Calculated properties

Mg5Pt3 (P63/mcm, no. 193) by r2SCAN meta-GGA → density 8.34 g/cm³, energy above competing phases 56 meV/atom, cohesive energy 3.93 eV/atom, states at Fermi level 0.32 per eV per atom
AgHg2AlS4 (I-42m), compare: mixture by BEEF-vdW → formation energy in BEEF-vdW -0.393 eV per atom, spread of the formation energy over BEEF-vdW's ensemble 0.142 eV per atom, spread of the energy above the mixture of its competing phases 28 meV per atom, share of the ensemble in which it lies below the mixture of its competing phases 16 %
ordered Ga0.5Al0.5Sb (R3m, no. 160), carriers: electrons by HSE06 hybrid DFT → least vertical distance from the electrons' band to the next, near its edge, in HSE06, up to 5 eV 0.95 eV
ordered Mg0.5Zn0.5Te (P-4m2, no. 115) by HSE06 hybrid DFT → calculated least direct gap 2.47 eV, calculated band gap with spin-orbit coupling 2.17 eV, density 4.57 g/cm³, energy above competing phases 16 meV/atom
BeCdSi2As4 (I-4, no. 82) by r²SCANh → calculated band gap 1.93 eV
Ba2In2O5 (Ima2, no. 46) by r²SCAN+rVV10 → density-of-states mass of the electrons 0.28 mₑ, density-of-states mass of the holes 1.83 mₑ, electrons' least distance to the next band, among the states near their edge 2.36 eV, electron mass in the lightest direction 0.27 mₑ, electron mass in the heaviest direction 0.31 mₑ, distance from the electrons' edge to the other spin's 0.00 eV
Fe5Sn(001) (Cmmm, no. 65) by r2SCAN meta-GGA → surface energy 1.83 J/m2
Tb2TeSe2 (Immm, no. 71) by r²SCAN+rVV10 → energy of formation -2.01 eV/atom
MgMnF6 (R-3, no. 148) by r²SCAN+U → energy of formation -3.05 eV/atom
Ru2Ge3 (Pbcn, no. 60) by DFT-LDA → net moment 0.00 μB/atom
ScWSi(10-12) (P-62m, no. 189) by r2SCAN meta-GGA → surface energy 2.15 J/m2
MgSnO3 (R32, no. 155) by DD-r²SCANH with spin-orbit coupling → excess of the least direct gap over the band gap by DD-r2SCANH 0.08 eV
Cu3AsS4 (Pmn21), (210) surface by r2SCAN meta-GGA → surface energy 0.30 J/m2
BaPd(SeO3)2 (C2/c, no. 15) by HSE06 hybrid DFT → energy of formation -1.33 eV/atom
ordered In1.75Ga0.25O3 (C2/c, no. 15) by HSE06 hybrid DFT → calculated band gap 2.66 eV
Mg16NS15 (Fmm2) by r²SCANh (remark: the magnetic order is undecided) → net moment 0.00 μB/atom
Mo9Se11(10-10) (P63/m, no. 176) by r2SCAN meta-GGA → adsorption energy of H by r2SCAN -0.02 eV, adsorption energy of S by r2SCAN -0.07 eV, adsorption energy of H less that of S by r2SCAN 0.05 eV
Pb2MoO5 (C2/m) by r²SCAN+rVV10 → energy of formation -1.82 eV/atom; vs measured: formation enthalpy -1274 kJ/mol (298.15 K, solution calorimetry)
SbAsTe3 (R3m, no. 160) by r²SCAN+D4 → energy of formation -0.05 eV/atom
GaAlAsP (R3m, no. 160) by r²SCAN+rVV10 → density 3.92 g/cm³, energy above competing phases 15 meV/atom, cohesive energy 3.92 eV/atom
Cd5OS4(100) (I-4m2, no. 119) by DD-RSH-CAM, as a correction to r²SCAN+rVV10 → ionisation energy by DD-RSH-CAM 6.96 eV, electron affinity by DD-RSH-CAM 4.61 eV
Ga12Al4AsP15 (R3m, no. 160) by r²SCANh → calculated band gap with spin-orbit coupling 2.28 eV, density 3.78 g/cm³, energy above competing phases 6 meV/atom
Mg3HgCd8Te12 (P1, no. 1) by HSEsol → net moment 0.00 μB/atom
LaCuAl3 (I4mm, no. 107) by r2SCAN meta-GGA → shear modulus 58 GPa, Young's modulus 142 GPa
Ba5Nb4O15 (P-3m1, no. 164) by r²SCAN+rVV10 → elongation of the equilibrium shape 1, flatness of the equilibrium shape 1.253, mean surface energy of the equilibrium shape 1.08 J/m², formation energy of a 5 nm particle -3.158 eV per atom, sphericity of the equilibrium shape 0.94
AgAlO2 (Pna21) by r²SCAN+rVV10 → shear modulus 31 GPa, Young's modulus 87 GPa
HfPtGa (P-62c, no. 190) by r2SCAN meta-GGA → shear modulus 88 GPa, Young's modulus 226 GPa
Be16Te7SeS8 (I-4, no. 82) by r²SCANh → volume 17.8 Å³/atom
rhombohedral CrCl3 (R-3) by r²SCAN+U+rVV10 → calculated least direct gap 2.69 eV; vs measured: optical gap 1.76 eV (single crystal, low-temperature absorbance)
Cu2TcCl6 (R-3), scheme: MBD-FI, parts: layers by HSE06+TS (on r²SCAN+rVV10's structures) → exfoliation energy in HSE06+TS 20.9 meV/Å²
Fe2Co3Ge (P-3m1, no. 164) by r2SCAN meta-GGA → energy of the cheapest swap of two unlike atoms 0.06 eV
Ag2SiP2 (I-42d) by HSE06 hybrid DFT → energy of formation 0.08 eV/atom